HSE run on trigonal GaAl2P2As [P3m1] finished: theoretical direct gap Eg,dir = 2.535 eV
r2SCAN50 run on tetragonal magnesium gallium selenide (MgGa2Se4) [P-42m] finished: theoretical direct gap Eg,dir = 4.826 eV [experimental value: MgGa2Se4 (defect chalcopyrite-like, tetragonal, I-4): band gap 2.96 eV (powder, 300 K, UV-Vis-NIR diffuse reflectance)]